First-principles data

Calculations on SiOC(CH3)(CHC(CH3)(O))(ads) on Co(0001) with rev-vdW-DF2 (remark: some starts fell apart, so it may be short-lived) yield an adsorbate net charge from Bader charge analysis of -0.18 e, a ΔΦ upon adsorption (1 adsorbate per 0.85 nm²) of -1.00 eV and a largest harmonic frequency of the adsorbed species of 3051 1/cm.
Calculations on the reaction CH2NC* → CHNC* + H* on δ-Ni2Si(100) with non-spin-polarized r2SCAN+rVV10//rev-vdW-DF2 (remark: the same calculation in rev-vdW-DF2 missed its lab check; these minima needn't be the lowest) yield a forward reaction barrier relative to the local minimum directly before the TS of 0.437 eV and an intrinsic reverse barrier from the local minimum adjoining the transition state on the product side of 0.267 eV.
Calculations on polar orthorhombic (Pca21) HfO2 with V on 3.12% of the cation sites and N on 1.56% of the anion sites (stress-free, one quasi-random Hf31VO63N cell, single domain, axis 1 the long one and 3 along the polarization as counted from fluorite) with r2SCAN+rVV10 yield a clamped-ion piezoelectric constant e33 of 0.64 C/m2, an e33 (internal-strain contribution) of -2.29 C/m2 and a clamped-ion elastic constant C33 of 455 GPa.
With r2SCAN+rVV10, we obtain for a full inhibitor layer of aniline (bound by aniline → C6H6N* + H*, opening a bond of the surface) on non-crystalline Si3N4 with areal densities of 4.3 F and 4.3 NH per square nanometre (3.4 molecules per nm² in a 1.16 nm² surface cell) (remark: one patch of a glass that a learned potential made; the slab has a lower form; this layer may not form) a largest opening diameter after removal of the most weakly bound molecule of 3.8 Å.
With r2SCAN+rVV10 on rescaled PBEsol geometries, we obtain for cleavage along a (110) plane doped with Cu at Fe sites in Fe (iron) in Im-3m, cubic (Cu areal density 4.55 nm⁻², i.e. 1 per 4 in-plane primitive cells, uncharged cell, interlayer spacing 1.97 Å at the cut) (remark: the same calculation in PBEsol missed its lab check) an E_seg per Cu atom (bulk → relaxed cleavage surface, negative values weaken cohesion) of -0.64 eV and a relative change in relaxed W_sep vs. the pure crystal of -7.7 %.
Calculations on Ir(CO)2⁻ formation through loss of neutral NO in DEA to gaseous Ir(CO)2(NO) with r2SCAN-D4//ωB97X-D3(BJ) (remark: not checked against measurements) yield a thermodynamic threshold energy at 0 K of 0.34 eV.
With RPBE//r2SCAN+rVV10, we obtain for the reaction O(g) → O(surface) on bare buckled-dimer Ge(100), p(2×2) cell, following oxygen adsorption to 18.8 × 10¹⁴ cm⁻² (simulation cell with a 1.28 nm² cross-section parallel to the surface) (remark: r2SCAN+rVV10 missed its lab check on metals; a rebuilt layer, which a real surface needn't reach) a ΔEr averaged over coverage from 0 to this value of -5.15 eV.
Calculations on the gas-phase release of a singly charged oxygen cation from SnO(OH)2⁺ to form Sn(OH)2 with ωB97M-V//ωB97X-D3(BJ) (remark: not checked against measurements) yield a dissociation energy at 0 K of 6.49 eV.
Calculations on a Ga atom (bonded to 4 O; 2.72 Å from the defect) at interstitial H (charge -1; as H on metal; nearest metals In at 1.8 Å, Ga at 2.7 Å, Ga at 2.7 Å, Zn at 2.8 Å and Zn at 2.9 Å) in amorphous phase of In-Ga-Zn-O with 1:3:2 cation stoichiometry with r2SCAN (remark: such values missed their lab check; a learned potential made the glass; usually not the lowest form at this charge) yield a ⁷¹Ga QCC (C_Q) of -18.5 MHz and a quadrupolar asymmetry of 0.48.
With r2SCAN, we obtain for a Ga atom (bonded to 4 O; 3.40 Å from the defect) at an O vacancy holding one H (charge +1; as H on metal; the missing O was bonded to 1 In and 3 Zn; nearest metals Zn at 1.9 Å, Zn at 2.3 Å, In at 2.6 Å, Zn at 2.9 Å and Ga at 3.2 Å) in amorphous InGaZnO4 (cooled at 270 K/ps) (remark: such values missed their lab check; a learned potential made the glass; includes a lasting rearrangement of the glass) a ⁷¹Ga QCC (C_Q) of 32.1 MHz and a quadrupolar asymmetry of 0.26.
Calculations on the gas-phase reaction [Zr(NCO)4]2 → 2 Zr(NCO)4 with PBE0-D3(BJ) (remark: not checked against measurements) yield a dissociation enthalpy ΔH at 298 K of 91.7 kJ/mol and a ΔrS(298 K, 1 bar) of 176 J/(mol K).
With r2SCAN with HSE06 band edges, we obtain for fluorine on the arsenic site in c-boron arsenide (dopant-favourable growth limit, (Δμ_F, Δμ_As) = (-3.92, 0) eV with respect to the elements) (remark: not checked against measurements) an energy of formation for net charge +1 with the electron chemical potential at the VBM of 4.66 eV, an energy of formation for net charge 0 with the electron chemical potential at the VBM of 5.30 eV, an energy of formation for net charge -1 with the electron chemical potential at the VBM of 6.43 eV and a formation energy for EF in the middle of the band gap of 5.30 eV.
Calculations on gaseous OsOF4⁺ (doublet, cation of: tetrafluorooxoosmium) with ωB97X-D3(BJ) yield an interatomic distance d(Os-O) of 1.615 Å, an Os–F distance (center to ligand) of 1.802 Å, a minimum bond angle θ(F–Os–F) of 85 °, a ∠(F–Os–F)_max of 145 ° and a F–Os–O valence angle of 107 °.
Calculations on an isolated system of one neutral arsenic atom and one neutral antimony atom (lowest-lying state found, central collision (b = 0), energy in the centre-of-mass frame) with scalar-relativistic PBE0 (remark: not checked against measurements) yield a minimum internuclear distance at a collision energy of 1 eV of 1.845 Å, a minimum internuclear distance at a collision energy of 3 eV of 1.776 Å, a minimum internuclear distance at a collision energy of 10 eV of 1.627 Å, a minimum internuclear distance at a collision energy of 30 eV of 1.417 Å, a minimum internuclear distance at a collision energy of 100 eV of 1.141 Å and a minimum internuclear distance at a collision energy of 300 eV of 0.904 Å.
With r2SCAN+rVV10, we obtain for an unsupported 6-cation-layer ZrO2 (110) slab cleaved from the tetragonal P42/nmc phase (indexed with a = 3.6 Å, b = 3.6 Å, c = 5.2 Å, coverage of 2 NH3 per 26 Å² on each surface) (remark: not checked against measurements; it may have no barrier to the lower form; sensitive to the arrangement of H; only metastable) a magnitude of the vacuum-level step across the film of 0.01 eV and a change in ionization potential relative to the bare film (from the bulk VBM, averaged over both surfaces) of -2.62 eV.
Calculations on a Ga atom (with a share of the trapped electrons; neighbours O at 1.87 and 1.94 Å; nearest metal Ga at 2.49 Å; 3.2 Å from the defect) at interstitial H (charge -1; as a hydroxyl; nearest metals Ga at 2.4 Å, Ga at 2.4 Å, Ga at 2.8 Å, Ga at 3.2 Å and Ga at 3.4 Å) in amorphous Ga2O3 with LAK on r2SCAN geometries (remark: such values missed their lab check; a learned potential made the glass; metals trap two of the electrons, and in HSE06 such forms are almost never as stable as charge +1; includes a lasting rearrangement of the glass) yield a ⁷¹Ga QCC (C_Q) of 47.6 MHz and a quadrupolar asymmetry of 0.89.
With HSE06 on r2SCAN geometries, we obtain for an H atom (of a hydroxyl; nearest O at 0.969 and 1.99 Å; its O has Ga at 1.96 Å (which has 5 O), Ga at 1.98 Å (5 O)) at interstitial H (charge -1; as a hydroxyl; nearest metals Ga at 2.3 Å, Ga at 2.4 Å, Ga at 2.4 Å, Ga at 2.9 Å and Ga at 3.0 Å) in amorphous ternary oxide containing gallium and zinc in a mole ratio of 5 to 1 (remark: such values missed their lab check, which had only other elements; a learned potential made the glass; metals trap two of the electrons, and in HSE06 such forms are almost never as stable as charge +1) a quadrupolar coupling C_Q(²H) of 0.282 MHz and a quadrupolar asymmetry of 0.04.
With rev-vdW-DF2, we obtain for the band of the bend of OH bonded to three In (the higher in wavenumber of 2 such; one mode per cell) at the reacting site before the step O-H* + MoO2Cl2 → O-MoO2Cl* + HCl on hydroxyl-terminated bixbyite In2O3(111) with 3.4 bridging OH groups per square nanometer (cell covering 1.8 square nanometres) (remark: such values missed their lab check in r2SCAN+rVV10) a harmonic frequency of 638 1/cm.
With ωB97M-V/C-PCM//B3LYP-D4, we obtain for the aqueous oxidation of the Si-Si bond of SiH2(OH)-SiH2CH3 (a cluster model of carbon-doped silicon) by HO2⁻ (stepwise oxidation mechanism, 3 additional explicit waters, etchant concentration 1 mol/L) (remark: this method missed its lab check; the change with temperature is unreliable) a common logarithm of the transition-state theory (TST) rate per bond per second in 1 molar etchant at 80 °C of 7.8.
With r2SCAN+rVV10, we obtain for a surface W atom (bonded to 10 W, and to 2 C and Ru of the adsorbate; 0.1 Å below the adsorbate-free surface's top heavy atom) beside intact adsorbed tricarbonyl(2,3-dimethylbutadiene)ruthenium on bare W(110) (coverage 0.88 per nm²) (remark: at best metastable, as a reacted form is lower) a W-W bond length (min) of 2.65 Å, a max. W-W bond distance of 3.22 Å, a shortest W(surface)–C(adsorbate) bond length of 2.16 Å, a d_max(W–C) to the adsorbate of 2.20 Å and a distance from surface W to the bonded Ru atom of the adsorbate of 2.73 Å.
With transition-state theory on r2SCAN+rVV10, we obtain for the etch step *IrCl2 + *Cl → IrCl3(g) (the Ir is an adatom, and takes Cl from the terrace) on Ir(111) with 3.9 Cl per nm² on its terrace (1.02 nm² cell) (remark: not checked against measurements; the products lie above the transition state) a log10 of the rate constant of the barrier-crossing step at 25 °C, with k in s⁻¹ of 2.0, a log10 of the rate constant of the barrier-crossing step at 250 °C, with k in s⁻¹ of 6.3 and a log10 of the rate constant of the barrier-crossing step at 600 °C, with k in s⁻¹ of 8.6.
Calculations on a Pca2_1 HfO2 (111) slab in vacuum (5 cation layers) (c as the polar axis, biaxial strain of -1.5%, OH⁻/H⁺ adsorbed on the positive/negative polar surfaces, 1 each per 44 Å²) with r2SCAN on r2SCAN+rVV10 geometries (remark: not checked against measurements) yield a surface energy σ (mean of both faces, relative to the equally strained crystal and free H2O at 0 K) of 1.0 J/m^2, an energy relative to the bulk monoclinic (P21/c) phase without strain and free H2O at 0 K of 350.4 meV per cation, an E_rel of the parent bulk at equal strain (ref. unstrained bulk m-phase, P21/c) of 88.7 meV per cation and a ΔE per surface charge pair added by H2O uptake, vs. the bare slab (negative if favorable) of -2.584 eV.
With one-shot HSE06 on r2SCAN+rVV10 orbitals and geometries, we obtain for a substrate-free Hf0.5Zr0.5O2 film 8 cation layers thick, cut parallel to the (110) plane of the monoclinic P21/c crystal (cations ordered in alternating Hf and Zr planes, 1 H2O per surface, in-plane cell area 38 Å²) (remark: not checked against measurements; sensitive to the arrangement of H) a change in ionization potential relative to the bare film (from the bulk VBM, averaged over both surfaces) of 0.76 eV.
Calculations on the reaction CHCHCHCC* → CCHCHCC* + H* on Mo(111) with harmonic transition-state theory on optB88-vdW//rev-vdW-DF2 (remark: the same calculation in rev-vdW-DF2 missed its lab check on barriers) yield a log10 kf(200 °C) in s⁻¹ of 6.8, a log10 kf(300 °C) in s⁻¹ of 8.0, a log10 kf(400 °C) in s⁻¹ of 8.8 and a log₁₀(k_−1/s⁻¹), reverse step, per site with θ = 1 for each reacting adsorbate, T = 300 °C of 7.0.
Calculations on the initial uptake of MoCl5 after the inhibitor 3-hexyne (100 Pa; a layer with a one-molecule gap in each cell wherever it stays) on bare Mo(110) versus amorphous Ta2O5 with 4.7 OH per nm² (precursor at 10 Pa) with transition-state theory on rev-vdW-DF2//r2SCAN+rVV10 (no better than guessing on published processes) (remark: this method missed its lab check on sticking probabilities; first steps on ideal surfaces, not a film's selectivity; one patch of a glass that a learned potential made; the slab has a lower form; this approach missed its lab check on selectivity; uptake on Mo(110) may be too high; uptake on Ta2O5 may be too high) yield a log10 uptake rate on Mo(110) minus log10 uptake rate on Ta2O5 at 250 °C of 0.0, a log10 uptake rate on Mo(110) minus log10 uptake rate on Ta2O5 at 400 °C of 0.0 and a log10 uptake rate on Mo(110) minus log10 uptake rate on Ta2O5 at 550 °C of 0.0.
With PBE0-D3(BJ) on r2SCAN+rVV10 geometries, we obtain for the reaction P-O + NH3 → P-NH2 + H-O of one molecule with one P-O bond in BPSG with an atomic ratio B:P:Si = 3:2:14 (modeled as Si28B6P4O75) (at a 1.58 Å scissile bond chosen as representative, where the attacked phosphorus has 4 O ligands and the leaving oxygen binds 1 B and 1 P at 140° to the bond) (remark: barely checked against measurements; the glass is a bond-switching model; other bonds change too; probably about 0.2 eV too low, to judge by coupled cluster on molecules) a transition-state energy relative to the gas-phase molecule and pristine glass of 1.72 eV.
Calculations on Mg_i migration in WC (tungsten carbide) in P-6m2, hexagonal with RPBE on r2SCAN geometries (remark: not checked against measurements) yield a migration barrier within the (001) plane of 2.68 eV, an upper limit on the migration energy for diffusion in all three dimensions of 4.45 eV and a dissolution energy of Mg at the rate-limiting saddle point (reference: bulk magnesium) of 11.60 eV.
With optB88-vdW//r2SCAN+rVV10, we obtain for the reaction O-H* + Ir(acac)3 → O-Ir(acac)2* + Hacac (Ir(acac)3 = tris(acetylacetonato)iridium) at a full inhibitor layer of (dimethylamino)trimethylsilane (bound by SiMe3(NMe2) + H* → SiC3H9* + C2H7N; 2.8 per nm²), less one molecule per cell, on a-SiO2 (4.1 OH/nm²) (cell footprint 1.45 nm²) (remark: not checked against measurements; one patch of a glass that a learned potential made; the slab has a lower form) an E(adsorbed products) − E(separated reactants) of 0.01 eV and a net reaction energy with reactants and products at infinite separation of 1.08 eV.
Measurements on IrSi (Pnma) find a work function of 5.08 eV (photoemission in UHV). With r2SCAN+rVV10//rev-vdW-DF2, we obtain for a (102) slab of IrSi (iridium monosilicide) in Pnma, orthorhombic (outer planes as cut: Ir/Si/Si/Ir at depths of 0.0/0.1/0.4/0.5 Å, axes: 5.6 × 3.3 × 6.3 Å) (remark: not checked against measurements) a workfunction of 5.0 eV.
With r2SCAN+rVV10, we obtain for one HCl molecule in amorphous silicon oxyfluoride (SiOF) whose F atomic fraction is 7% (represented by Si36F8O68) (at rest in the deepest energy well of a single cell, centered 3.12 Å from the closest atom of the undisturbed matrix, with a closest contact of 2.01 Å between H and F) (remark: the glass is a bond-switching model) a molecular Bader charge of 0.02 e, a molecular bond length of 1.286 Å, a maximum atomic displacement of the glass of 0.09 Å and a strain energy E_strain of the host glass of 0.03 eV.
With PBEsol (partly with r2SCAN force constants) + T-matrix and Boltzmann transport, we obtain for silicon on the aluminum site in alpha-alumina (+1 charge state, 1 × 10²⁰ defects per cm³, excluding phonon scattering by free carriers) (remark: the same calculation in r2SCAN missed its lab check on dopants that give free carriers; the defect's scattering is probably a little low) a phonon thermal conductivity normal to the c-axis at 300 K of 34.9 W/(m·K) and a lattice thermal conductivity along the c axis at 300 K of 35.7 W/(m·K).
Calculations on non-polar orthorhombic (Pbcn) Hf0.5Zr0.5O2 with Ga on 3.12% of the cation sites and Ta on 3.12% of the cation sites (stress-free, one quasi-random Hf15Zr15GaTaO64 cell) with r2SCAN (remark: not checked against measurements) yield a smallest of the three pseudocubic lattice parameters of 4.930 Å, a median of the three pseudocubic lattice parameters of 5.210 Å and a longest pseudocubic lattice constant of 5.716 Å.